Formula  Symmetry  measured  Theory  Remark  Result
Cd4SSeTe2  P3m1  -  PBEsol  -  compression modulus 47 GPa
tetragonal La2AsS  P4/mmm  -  PBEsol  without LO-TO splitting  ω_max(Γ) 228 cm⁻¹
Hf3TaO  Pm-3m  -  MACE-MPA-0 (machine-learned potential)  -  formation energy per atom -1.1 eV/atom
α-tellurium(IV) oxide  -  electronic permittivity 5.38 (alpha, tetragonal paratellurite, single crystal, along c, 300 K, FT-IR reflectance), refractive index 2.35, size of the birefringence 0.16 (paratellurite, single crystal, at 589 nm)  r2SCAN  -  frequency of the lowest Γ-point optical mode (negative values denote imaginary frequencies) 56.13 cm⁻¹; mean high-frequency relative permittivity 5.007; long-wavelength index of refraction (isotropic average) 2.238; linear birefringence (e-ray index minus o-ray index) 0.142
orthorhombic HfSnO4  Cmmm  -  PBEsol  -  low-frequency dielectric constant 18
orthorhombic MgSiPBi  I212121  -  PBEsol  -  calculated band-gap energy 0.2 eV
orthorhombic KLiO  Cmce  -  HSE06  -  calculated band-gap energy 4.0 eV
tetragonal AgCuZnSiSe4  I-4  -  HSE12  -  volume 23 Å^3/atom